DFT results

HSE06 gives LiAsSe$_2$ (space group R3m) a ΔE$_f$ of -0.50 eV/atom. PBEsol predicts that NaScO$_2$ (space group R3m) has a V/N of 11.9 Å³/atom. Experiment gives NaScO2 (R-3m) a volume of 11.77 Å³/atom (diffraction). PBEsol+SOC predicts that TiCoGe (space group P-62m) (+3.6% biaxial strain in the (0001) plane) has a magnetic moment per atom of 0.19 μB per atom. PBEsol gives LaNbSe$_4$ (space group I4$_1$/a) a calculated lowest direct band-gap energy E$_{dir}$ of 0.728 eV. mBJ gives RbLiWO4 (space group I-4) (-3.6% uniaxial strain along [001], other dimensions held) a calculated lowest direct band-gap energy E$_{dir}$ of 6.607 eV. PBEsol predicts that Zr4CdGa (space group I422) (-2% uniaxial strain along [110]) has a V/N of 20.6 Å³/atom. MACE-MPA-0 (machine-learned potential) predicts that ScMn$_2$Si$_2$ (space group I4/mmm) (on the lattice of ErMn2Si2) (remark: without LO-TO splitting) has an ω$_{max}$(Γ) of 357 cm⁻¹. HSE06+D3(BJ) gives ZrSe$_3$ (zirconium triselenide) (space group P2$_1$/m) (+2% uniaxial strain along [010], other dimensions held) a calculated lowest direct band-gap energy E$_{dir}$ of 1.303 eV, an elastic strain energy of 3.874 meV per atom and a stress along the uniaxial loading direction (positive for tension) of 2.679 GPa. rVV10 gives TiSnPtSe$_6$ (space group P312) (at 1.5 GPa) (remark: without LO-TO splitting) an ω$_{max}$(Γ) of 217 cm⁻¹. r2SCAN gives IrPdSi (space group F-43m) a mean density of states in a window of roughly ±0.2 eV centred on E$_F$ of 0.342 states/eV per atom, a mean magnitude of the group velocity on the Fermi surface of 8.800 10⁵ m/s, a ħω_p (directional average) of 7.152 eV and a directionally averaged resistivity–mean free path product of 9.374 10⁻¹⁶ Ω m². HSE06 gives PdIn$_2$ (space group I4/mcm) (-0.8% biaxial strain in the (100) plane) a mean density of states in a window of roughly ±0.2 eV centred on E$_F$ of 0.322 states/eV per atom. SOGGA predicts that ordered Mg$_{0.5}$Hg$_{0.5}$S$_{0.75}$Se$_{0.25}$ (space group R3m) has a ΔE$_f$ of -0.72 eV/atom. PET-OMat-S+D3(BJ) (machine-learned potential) predicts that 3R-YCuO$_2$ (+1.5% shear strain between [11-20] and [1-100]) has an elastic strain energy of 0.816 meV per atom and a shear stress τ of 1.090 GPa. PBEsol gives HfZrNbN$_2$ (space group R3m) a V/N of 13.3 Å³/atom. r2SCAN gives BaMg$_4$O$_5$ (space group C2/m) (remark: doubtful) an electron effective mass of 1.40 m_0. TASK gives Cd$_2$Mg$_3$ZnTe$_6$ (space group P1) a directionally averaged hole effective mass (harmonic mean) of 0.406 m_0. HSE06 gives Ba$_2$ScO$_3$Cl (space group P4/nmm) a calculated lowest direct band-gap energy E$_{dir}$ of 5.237 eV. HSE06 gives TiZn$_2$ (space group P-3m1) a V/N of 15.0 Å³/atom. In the lab, TiZn2 (P63/mmc) shows a volume of 15.19 Å³/atom (diffraction). HSE06 gives RbFeSe$_2$ (space group C2/c) a V/N of 31.7 Å³/atom. rigid-ion Morse (force field) predicts that BaSr$_2$MgSi$_2$O$_8$ (space group P-3m1) (remark: without LO-TO splitting) has an ω$_{max}$(Γ) of 935 cm⁻¹. SevenNet-l3i5+D3(BJ) (machine-learned potential) predicts that ordered CdGeP$_{1.5}$As$_{0.5}$ (space group C2) has a V/N of 23.0 Å³/atom. PBEsol predicts that Hf$_3$Ir$_6$Zn$_2$Ga (space group Immm) (remark: without LO-TO splitting) has an ω$_{max}$(Γ) of 192 cm⁻¹. r2SCAN gives MgHf$_2$C (space group R3m) a mean density of states in a window of roughly ±0.2 eV centred on E$_F$ of 0.591 states/eV per atom, a mean magnitude of the group velocity on the Fermi surface of 3.730 10⁵ m/s, a ħω_p (directional average) of 3.947 eV, an unscreened plasma energy in the basal plane of 4.509 eV, a c-axis Drude plasma frequency of 2.466 eV and a directionally averaged resistivity–mean free path product of 15.47 10⁻¹⁶ Ω m². LAK predicts that HfAuIn (space group F-43m) has an electron effective mass of 0.45 m_0. MACE-MPA-0 (machine-learned potential) predicts that TiCo$_4$Au (space group F-43m) has a ΔE$_f$ of -0.15 eV/atom. r2SCAN+rVV10 predicts that ZnGeS2 (space group P3m1) has a V/N of 20.3 Å³/atom. PBEsol gives Ca2PtNiGe2 (space group P-4m2) a V/N of 19.7 Å³/atom. SevenNet-l3i5+D3(BJ) (machine-learned potential) gives PN2F5 (space group P1) (remark: doubtful: it relaxed to a cell whose proportions differ from the given one's by over 8%) a V/N of 17.6 Å³/atom. r2SCAN gives NbRu3 (space group I4/mmm) a bulk resistivity at room temperature of 17.6 μΩ-cm. SevenNet-l3i5 (machine-learned potential) gives Sn$_5$Se$_7$ (space group C2/m) a Voigt–Reuss–Hill shear modulus of 12.37 GPa, a polycrystalline Young's modulus (Hill) of 31.23 GPa, a Poisson's ratio (Hill) of 0.262, a polycrystalline P-wave velocity of 2.619 km s⁻¹, a transverse acoustic velocity v$_T$ in polycrystalline form of 1.487 km s⁻¹ and a Θ$_D$ (elastic) of 161.4 K. r2SCAN gives Ag2H6N2IBr (space group Pm) a static k value of 7.1. optB88-vdW gives Li$_3$CaRu$_2$Ga$_6$ (space group R3m) a calculated E$_{gap}$ of 0.00 eV.